Computed values

| Formula | Space group | Case | Functional | Remark | Result | experiment |
|---|---|---|---|---|---|---|
| ordered AlP0.75As0.25(010) surface | Cm, no. 8 | 5.9 Å film | PBE | - | γ_surf 0.89 J m-2 | - |
| HfTaAlC | P-3m1, no. 164 | neutral carbon vacancy (V_C) (next to 6 Ta), 32-atom cell | r2SCAN | - | avg. 1NN radial relaxation around the defect (+ outward, − inward) -0.007 angstrom; maximum host-atom displacement 0.027 angstrom | - |
| ordered W0.5Mo0.5Al5 | P312, no. 149 | - | r2SCAN | - | average DOS within approximately ±0.4 eV of the Fermi level 0.176 states/eV per atom | - |
| ordered AlSe0.75S0.25 | P3m1, no. 156 | zinc dopant on an aluminum site (Zn_Al) (site 2 of 4), 1 in 16 | HSE06 | doubtful: the moment doesn't fit the electron count, so bands are partly filled on this k-mesh | computed largest gap near E_F 1.309 eV; computed energy separation between the highest filled and lowest empty states 0.000 eV; net spin magnetization integrated over the cell 0.500 Bohr magnetons; maximum spin magnetic moment on a single atom 0.054 Bohr magnetons | - |
| wurtzite AlAs(11-20) surface | - | 12.0 Å film | PBE | - | CBM depth below vacuum 3.84 eV | AlAs (zincblende, F-43m): electron affinity 3.5 eV (298 K) |
| rock-salt TaC(001) surface | Fm-3m, no. 225 | 6.7 Å film | PBE | - | work function Φ 3.52 eV | work function 4.3 eV ((001) face, experiment quoted from Aizawa) |
| C54 TiGe2(100) surface | Fddd, no. 70 | 5.0 Å film | r2SCAN | - | work function Φ 4.00 eV | - |
| wurtzite AlP | P63mc, no. 186 | - | PBEsol | - | unit-cell edge length a 3.861 angstrom; c-axis lattice parameter 6.339 angstrom | - |
| ordered Ti0.5Zr0.5 | - | (100)-oriented film, about 8 Å thick ({11-20} on the underlying hexagonal axes) | rSCAN | - | work function Φ 3.29 eV | - |
| B2 CsH | - | neutral cesium vacancy (V_Cs), 32-atom cell, H-rich | PBE+D3(BJ) | doubtful: it includes the strain energy of another functional's geometry | defect formation energy 1.87 eV | - |
| Na4Mg4SbP3 | Cm | - | AM05 | - | computed band gap E_g 0.23 eV | - |
| Al3NPAs | P3m1, no. 156 | germanium dopant on an arsenic site (Ge_As), 11.1% Ge | r2SCAN | - | unit-cell edge length a 3.648 angstrom; c-axis lattice parameter 9.127 angstrom; average nearest-neighbor distance at the 4-coordinate dopant site 2.378 angstrom; relative change in volume per atom -0.162 % | - |